Calculated properties

Within DFT (r2SCAN), ordered Mg₀.₇₅Zn₀.₂₅S [P4̄3m, cubic] is found to have a formation energy from the elements of -1.5 eV/atom.

In experiments on LuVO4 (I41/amd), the band gap is 3.76 eV (optical absorption). scheelite-type lutetium vanadate [I4₁/a, tetragonal] was studied in DFT (r2SCAN), where its calculated bandgap energy equals 3.0 eV.